Simulation summary

At the PET-OMAD-S (machine-learned potential) level, TiTa in Cmmm shows an average volume per atom of 17.0 Å³ per atom.
According to PW91+U, SrZnSn2O6 in R3 has an average volume per atom of 13.1 Å³ per atom.
According to r2SCAN, the zirconium titanium niobium nitride ZrTiNb₄N₆ in No. 5 (at 9 gigapascals) has an average volume per atom of 10.5 Å³ per atom.
At the PBE level, NiAgSe2S2 in P2/m shows an average volume per atom of 19.4 Å³ per atom.
In the lab, HgTe (F-43m) shows a volume of 33.70 Å³/atom (diffraction). At the PET-MAD-S 1.6+D3(BJ) (machine-learned potential) level, wurtzite HgTe in No. 186 shows an average volume per atom of 34.9 Å³ per atom.
At the r2SCAN level, intermetallic Ni₃Cu₃In₂ in No. 160 (at 3 gigapascals) shows an average volume per atom of 13.0 Å³ per atom.
At the LDA level, GeBi₃SbSe₇ in No. 156 shows an average volume per atom of 25.8 Å³ per atom.
At the PBEsol level, intermetallic CoAu₂Ag in No. 12 shows an average volume per atom of 15.5 Å³ per atom.
Experimentally, unstrained SnO2 (P42/mnm) has a volume of 11.92 Å³/atom (diffraction). At the LDA level, rutile SnO₂ (+3% uniaxial strain parallel to [001]) shows an average volume per atom of 11.8 Å³ per atom.
At the SevenNet-l3i5 (machine-learned potential) level, MgCdZn2S4 in Amm2 shows an average volume per atom of 23.5 Å³ per atom.
At the PET-MAD-S 1.6 (machine-learned potential) level, the zirconium zinc phosphide ZrZnP in No. 189 (+2.4% uniaxial strain parallel to [0001]) shows an average volume per atom of 16.0 Å³ per atom.
At the r²SCAN+rVV10 level, intermetallic TiCo in No. 187 shows an average volume per atom of 13.2 Å³ per atom.
According to PET-OMat-S (machine-learned potential), the potassium sodium hydride KNaH₂ in No. 123 has an average volume per atom of 19.0 Å³ per atom.
At the MACE-MPA-0 (machine-learned potential) level, the bismuth lead tin oxide Bi₂PbSnO₆ in No. 148 shows an average volume per atom of 17.1 Å³ per atom.
At the SevenNet-0 (machine-learned potential) level, Y₂HfGeO₇ in No. 8 (+1.6% uniaxial strain parallel to [010]) shows an average volume per atom of 15.6 Å³ per atom.
Measurements on TiO2 (I41/amd) find a volume of 11.36 Å³/atom (diffraction). According to CHGNet 0.3.0 (machine-learned potential), anatase (TiO₂) has an average volume per atom of 11.7 Å³ per atom.